DFT results

According to DFT-LDA, tetragonal Pb₃HgTe₄ in P4/mmm (under an applied pressure of 8 GPa) has a mean atomic volume of 27 A^3/atom. At the MS-PBEl level, Hf2Zr4RuSn2 in Amm2 shows a mean atomic volume of 21 A^3/atom. At the r2SCAN meta-GGA level, trigonal Ti₂CN in P-3m1 (P-3m1 chemical order, 100% hetero-pairs) shows a mean atomic volume of 10 A^3/atom. At the PET-OMat-S (machine-learned potential) level, orthorhombic Cu₂CdSiS₄ in Aem2 shows a mean atomic volume of 20 A^3/atom. When Cu2CdSiS4 (Pmn21) is measured, the volume is 19.24 Å³/atom (diffraction). At the r2SCAN meta-GGA level, trigonal In₂Al₄P₅Sb in P3m1 ((10-10) biaxial strain, ε = +1.5%) shows a mean atomic volume of 24 A^3/atom. According to SOGGA, trigonal Mn₂FeCoNi₂ in P3m1 has a mean atomic volume of 11 A^3/atom. According to MS1, tetragonal Ti₂InGe in P4/mmm has a mean atomic volume of 17 A^3/atom. At the DFT (PBEsol) level, rhombohedral NbVRu₃Si₂ in R3m shows a mean atomic volume of 14 A^3/atom. According to WC, trigonal SrCa₂N₂ in P-3m1 has a mean atomic volume of 18 A^3/atom. According to r2SCAN meta-GGA, KPN2 in Fd-3m has a mean atomic volume of 13 A^3/atom. According to HSE06 hybrid DFT, rhombohedral Pd₃Se₂ in R32 has a mean atomic volume of 19 A^3/atom. According to SevenNet-0 (machine-learned potential), cubic Rb₂AuNiF₆ in Fm-3m has a mean atomic volume of 16 A^3/atom. At the MACE-MPA-0 (machine-learned potential) level, hexagonal HfAuZn₄ in P6/mmm (-2.4% uniaxial deformation along [0001]) shows a mean atomic volume of 16 A^3/atom. At the CHGNet 0.3.0 (machine-learned potential) level, AlB2-type HfB2 in P6/mmm (+1% uniaxial strain along [0001]) shows a mean atomic volume of 10 A^3/atom. In experiments on unstrained HfB2 (P6/mmm), the volume is 9.90 Å³/atom (diffraction). At the PET-OMat-S (machine-learned potential) level, trigonal Cr₂MoVN₄ in P3m1 (P3m1 chemical order, 4% hetero-pairs) shows a mean atomic volume of 9 A^3/atom. According to HSE06 hybrid DFT, triclinic KSeO₄ in P-1 (+2.25% uniaxial deformation along [100]) has a mean atomic volume of 18 A^3/atom.